Within HSE06+D3, monoclinic Hf<sub>3</sub>SSe<sub>5</sub> [Cm] is found to have a lattice constant a of 6.434 Å, a lattice constant b of 11.14 Å, a lattice constant c of 6.308 Å, a density of 7.066 g/cm³, a mean distance to the nearest neighbour of 2.601 Å and a mean distance from Hf to its 6 nearest neighbours of 2.638 Å. Hafnium replacing titanium (Hf<sub>Ti</sub>) in hexagonal Nb<sub>3</sub>Ti<sub>2</sub>Ge<sub>3</sub> [P6<sub>3</sub>/mcm] (on 1 of 8 sublattice sites) was studied in r²SCAN, where its lattice constant a equals 7.642 Å, its lattice constant c equals 5.205 Å, its mean distance from the doped site to its 8 nearest neighbours equals 2.709 Å and its change in volume per atom equals 1.136 %. Manganese replacing magnesium (Mn<sub>Mg</sub>) in layered hexagonal MoMgN<sub>2</sub> (5.56% Mn substitution) was studied in HSE, where its lattice constant a equals 2.893 Å, its lattice constant c equals 10.51 Å, its mean distance from the doped site to its 6 nearest neighbours equals 2.173 Å and its change in volume per atom equals 0.287 %. Within r²SCAN, tetragonal CuK<sub>4</sub>RbO<sub>2</sub>Se [P4/mmm] is found to have a lattice constant a of 5.269 Å and a lattice constant c of 9.080 Å. Sulfur replacing phosphorus (S<sub>P</sub>) in monoclinic ordered ZnSiP<sub>0.5</sub>As<sub>1.5</sub> [C2] (on 1 of 4 sublattice sites) was studied in r²SCAN, where its lattice constant a equals 12.26 Å, its lattice constant b equals 5.512 Å, its lattice constant c equals 5.579 Å, its mean distance from the doped site to its 4 nearest neighbours equals 2.406 Å and its change in volume per atom equals 0.345 %. Within r²SCAN, Ge substituting for Co in Heusler MnCo2Si [Fm-3m] (1 in 16) is found to have a lattice constant a of 5.625 Å, a mean distance from the doped site to its 8 nearest neighbours of 2.517 Å and a change in volume per atom of 2.228 %. Ti4AlSiC2 [P-6m2] was studied in r²SCAN, where its lattice constant a equals 3.051 Å, its lattice constant c equals 13.25 Å, its density equals 4.205 g/cm³, its mean distance to the nearest neighbour equals 2.275 Å and its shortest distance between two atoms equals 2.099 Å. Within r²SCAN, oxygen replacing nitrogen (O<sub>N</sub>) (site 3 of 4) in monoclinic ZrHf<sub>6</sub>N<sub>7</sub> [C2/m] (on 1 of 21 sublattice sites) is found to have a lattice constant a of 5.554 Å, a lattice constant b of 3.205 Å, a lattice constant c of 18.46 Å, a mean distance from the doped site to its 6 nearest neighbours of 2.361 Å and a change in volume per atom of 0.141 %. Within HSE06+D3, monoclinic VTeI [P2<sub>1</sub>/m] is found to have a lattice constant a of 6.537 Å, a lattice constant b of 3.930 Å, a lattice constant c of 6.806 Å, a density of 5.803 g/cm³, a mean distance to the nearest neighbour of 2.692 Å and a β of the conventional cell of 90.65 °. Within GGA-PBEsol, tetragonal Pd<sub>2</sub>NpSi<sub>2</sub> [I4/mmm] (remark: not the ground state) is found to have a lattice constant a of 4.017 Å and a lattice constant c of 10.24 Å. Within r²SCAN, W substituting for Ta in TaCrGaC [P-6m2] (1 in 8) is found to have a lattice constant a of 3.014 Å, a lattice constant c of 13.15 Å, a mean distance from the doped site to its 3 nearest neighbours of 2.160 Å and a change in volume per atom of -0.565 %. Within r²SCAN, rhombohedral Ni<sub>5</sub>Mg<sub>3</sub>O<sub>8</sub> [R-3m] (remark: not the ground state) is found to have a lattice constant a of 5.937 Å and a lattice constant c of 14.42 Å. Tantalum replacing molybdenum (Ta<sub>Mo</sub>) in trigonal CrMoW<sub>3</sub>N<sub>5</sub> [P3m1] (on 1 of 4 sublattice sites) was studied in GGA-PBEsol, where its lattice constant a equals 2.826 Å, its lattice constant c equals 13.99 Å, its mean distance from the doped site to its 6 nearest neighbours equals 2.167 Å and its change in volume per atom equals 0.389 %. Within r²SCAN, tin replacing aluminum (Sn<sub>Al</sub>) in rhombohedral BiAlMg<sub>2</sub>O<sub>6</sub> [R3] (on 1 of 4 sublattice sites) is found to have a lattice constant a of 5.213 Å, a lattice constant c of 13.96 Å, a mean distance from the doped site to its 6 nearest neighbours of 2.058 Å and a change in volume per atom of 3.394 %. Within r²SCAN, rhombohedral MnCr<sub>3</sub>Hf<sub>2</sub> [R-3m] is found to have a lattice constant a of 4.961 Å and a lattice constant c of 12.16 Å. Within GGA-PBEsol, B2 AlCo [Pm-3m] is found to have a lattice constant a of 2.822 Å. In the lab, it shows a = 2.86 Å. cubic NbSr<sub>6</sub>O<sub>8</sub> [Fm-3m] was studied in r²SCAN, where its lattice constant a equals 10.11 Å. Within r²SCAN, tetragonal Au<sub>2</sub>CoSc<sub>3</sub> [P4/mmm] is found to have a lattice constant a of 3.276 Å and a lattice constant c of 10.14 Å. Within r²SCAN, cubic Pd<sub>12</sub>V [Im-3] is found to have a lattice constant a of 7.338 Å. rhombohedral Cu<sub>3</sub>P<sub>2</sub>O<sub>8</sub> [R3] was studied in r²SCAN (remark: not the ground state), where its lattice constant a equals 7.554 Å and its lattice constant c equals 9.342 Å. B substituting for Ga (site 2 of 2) in InGa2P3 [P-4m2] (1 in 16) was studied in r²SCAN, where its lattice constant a equals 3.925 Å, its lattice constant c equals 16.80 Å, its mean distance from the doped site to its 4 nearest neighbours equals 2.090 Å and its change in volume per atom equals -1.978 %. Mo substituting for Sn in Cu2ZnSnS4 [I-4] (1 in 5) was studied in r²SCAN, where its lattice constant a equals 5.394 Å, its lattice constant c equals 10.79 Å, its mean distance from the doped site to its 4 nearest neighbours equals 2.324 Å and its change in volume per atom equals -1.015 %. Within r²SCAN, zirconium replacing hafnium (Zr<sub>Hf</sub>) (site 1 of 3) in monoclinic SnHf<sub>3</sub>O<sub>8</sub> [P2] (on 1 of 6 sublattice sites) is found to have a lattice constant a of 4.894 Å, a lattice constant b of 5.725 Å, a lattice constant c of 5.220 Å, a mean distance from the doped site to its 6 nearest neighbours of 2.112 Å and a change in volume per atom of 0.232 %. Within r²SCAN, sulfur replacing selenium (S<sub>Se</sub>) (site 1 of 2) in orthorhombic PtY<sub>5</sub>Se<sub>4</sub> [Fmmm] (on 1 of 12 sublattice sites) is found to have a lattice constant a of 5.724 Å, a lattice constant b of 5.726 Å, a lattice constant c of 29.34 Å, a mean distance from the doped site to its 6 nearest neighbours of 2.873 Å and a change in volume per atom of -0.753 %. La4GeAsS2 [P2/m] was studied in r²SCAN, where its lattice constant a equals 7.407 Å, its lattice constant b equals 4.317 Å and its lattice constant c equals 7.476 Å. Within r²SCAN, carbon replacing nitrogen (C<sub>N</sub>) in rhombohedral Zr<sub>2</sub>HfN [R-3m] (on 1 of 7 sublattice sites) is found to have a lattice constant a of 3.242 Å, a lattice constant c of 23.69 Å, a mean distance from the doped site to its 6 nearest neighbours of 2.296 Å and a change in volume per atom of 0.585 %. Br substituting for Te (site 2 of 3) in Zn2SeTe [Cm] (1 in 9) was studied in r²SCAN, where its lattice constant a equals 15.45 Å, its lattice constant b equals 4.188 Å, its lattice constant c equals 9.905 Å, its mean distance from the doped site to its 4 nearest neighbours equals 2.761 Å and its change in volume per atom equals 0.757 %. Within r²SCAN, silicon replacing germanium (Si<sub>Ge</sub>) in kesterite ZnCu<sub>2</sub>GeS<sub>4</sub> (on 1 of 4 sublattice sites) is found to have a lattice constant a of 5.298 Å, a lattice constant c of 10.47 Å, a mean distance from the doped site to its 4 nearest neighbours of 2.155 Å and a change in volume per atom of -0.797 %. Within r²SCAN, arsenic replacing selenium (As<sub>Se</sub>) in monoclinic Ga<sub>2</sub>HgS<sub>2</sub>Se<sub>2</sub> [C2] (25% As substitution) is found to have a lattice constant a of 7.755 Å, a lattice constant b of 10.77 Å, a lattice constant c of 5.550 Å, a mean distance from the doped site to its 3 nearest neighbours of 2.471 Å and a change in volume per atom of -0.567 %. Gold replacing palladium (Au<sub>Pd</sub>) (site 1 of 4) in tetragonal Pd<sub>9</sub>CoFe<sub>2</sub> [P4/mmm] (on 1 of 36 sublattice sites) was studied in r²SCAN, where its lattice constant a equals 3.856 Å, its lattice constant c equals 11.62 Å, its mean distance from the doped site to its 12 nearest neighbours equals 2.761 Å and its change in volume per atom equals 0.397 %. Hg substituting for Cd (site 4 of 4) in Cd4ZnS4Se [Imm2] (1 in 12) was studied in r²SCAN, where its lattice constant a equals 4.107 Å, its lattice constant b equals 4.107 Å, its lattice constant c equals 29.41 Å, its mean distance from the doped site to its 4 nearest neighbours equals 2.564 Å and its change in volume per atom equals 0.182 %. Within GGA-PBEsol, rhombohedral Si<sub>31</sub>Cl [R3m] is found to have a lattice constant a of 15.41 Å and a lattice constant c of 9.484 Å.